PtSSe3Ti (Pm), (100) in-plane biaxial strain of -0.75% by rVV10 => V/N 21.5 Å3/atom
As7GaIn6 (R3m) by PET-MAD-S 1.6 (machine-learned potential) => E_f -0.38 eV/atom
LaYAgAl (P4mm) by TPSS => calculated energy gap 0.00 eV
CdAlAsSe (R3m) by PET-OMAD-S (machine-learned potential) => c44 22.44 GPa, Poisson's ratio (Voigt–Reuss–Hill average) 0.311, polycrystalline P-wave velocity 4.369 km/s, isotropic aggregate VS 2.287 km/s, Debye temperature from elastic constants 260.1 K
N2TiZn (I-42d), strained +2.25% in shear between [001] and [100] by DD-PBE0 => calculated direct gap Eg,dir 3.549 eV
SrCaRuH6 (F-43m) by PBEsol => G_VRH 36.51 GPa, polycrystalline Young's modulus (Hill) 89.99 GPa, max. Γ phonon freq. (computed cell) 1796 1/cm, Sr2RuH6–Ca2RuH6 mixing energy (Fm-3m endmembers as reference) 10.94 meV/atom, Poisson's ratio (Voigt–Reuss–Hill average) 0.232, polycrystalline P-wave velocity 5.146 km/s
Ag2Cl6NaSc (R3) by r2SCAN+rVV10 => E_f -1.69 eV/atom
LaZn3Si (I4mm) by r2SCAN => theoretical density 6.432 g/cm3, mean nearest-neighbor separation 2.630 Å, a-axis length 4.198 Å, cell length c 10.64 Å, mean distance between the silicon site and the 5 closest atoms 2.536 Å
A15 AuTa3, +1% strain along the [001] axis, no transverse cell relaxation by PBEsol => frequency of the lowest Γ-point optical mode (negative values denote imaginary frequencies) 70.77 1/cm
Cd6SeTe5 (P-4m2) by LDA => calculated energy gap 0.41 eV
CsRbNa4Cu2S4 (Cmmm) by G0W0+BSE => binding energy of the lowest Q = 0 exciton 0.730 eV, n(589 nm) with excitonic effects 2.054
HfLi3NaS4 (P-43m) by AM05 => reciprocal of the direction-averaged inverse hole effective mass 2.022 m0, G_VRH 8.98 GPa, polycrystalline Young's modulus (Hill) 23.59 GPa, c11 44.43 GPa, c12 9.33 GPa, c44 5.53 GPa
Ti6In2N (P-3m1) by vdW-DF2 => V/N 17.3 Å3/atom
TaB (Cmcm), +0.8% biaxial strain in the (001) plane by TM => V/N 11.3 Å3/atom [measured: unstrained TaB (Cmcm): volume = 11.21 Å³/atom (diffraction)]
ordered Sr0.5Ba0.5TiN2 (P4mm) by SevenNet-l3i5 (machine-learned potential) => E_f -1.35 eV/atom
CaLaYAg (P4mm) by WC => electronic density of states near the Fermi level (within about 0.2 eV) 1.204 states/eV per atom
γ-CsI3Pb (Pnma) by DD-RSH-CAM => calculated direct gap Eg,dir 3.871 eV
CaMgSe2 (R3m) by r2SCAN => V/N 23.4 Å3/atom
MnNiSrZn (R3m) by r2SCAN => frequency of the lowest Γ-point optical mode (negative values denote imaginary frequencies) 66.11 1/cm
CN2Nb2W (Amm2) by PET-OMat-S (machine-learned potential) => frequency of the lowest Γ-point optical mode (negative values denote imaginary frequencies) 214.9 1/cm
Fe3GeRh4 (P4/mmm), P = 8 GPa by PBEsol => V/N 12.7 Å3/atom
ordered Cs0.5Rb0.5NaSe (P4mm) by HSE06 => calculated energy gap 2.90 eV
AcAgOTe (P4/nmm) by MACE-MPA-0+D3(BJ) (machine-learned potential) => E_f -1.97 eV/atom
scheelite-type AgO4Tc by PBEsol => V/N 13.1 Å3/atom [measured: volume = 13.84 Å³/atom (100 K, diffraction)]
ordered Mg0.25Zn0.75S0.5Se0.5 (R3m), +1% strain applied along the [0001] axis by M06-HF => calculated energy gap 7.67 eV
Ba2LaO6Ru (P-1), (100) in-plane biaxial strain of -0.5% by r2SCAN (remark: not the ground state) => net magnetic moment μ 0.30 μ_B/atom
BaMgO8Si2Sr2 (P-3m1) by SevenNet-l3i5 (machine-learned potential) => frequency of the lowest Γ-point optical mode (negative values denote imaginary frequencies) 47.64 1/cm
BePb4S5 (Immm) by r2SCAN => V/N 23.9 Å3/atom
Cd2HgSe3 (P-4m2) by r2SCAN => V/N 29.1 Å3/atom
AlB2-type B2Ta by PBEsol => electronic density of states near the Fermi level (within about 0.4 eV) 0.327 states/eV per atom
LaSeSiY (R3m) by PBEsol (remark: without LO-TO splitting) => highest-frequency Γ mode without LO–TO splitting 286 1/cm
BaO6PdTe2 (C2/c) by MACE-MPA-0 (machine-learned potential) => G_VRH 17.63 GPa, polycrystalline Young's modulus (Hill) 46.70 GPa, Poisson's ratio (Voigt–Reuss–Hill average) 0.325, polycrystalline P-wave velocity 3.596 km/s, isotropic aggregate VS 1.833 km/s, Debye temperature from elastic constants 229.8 K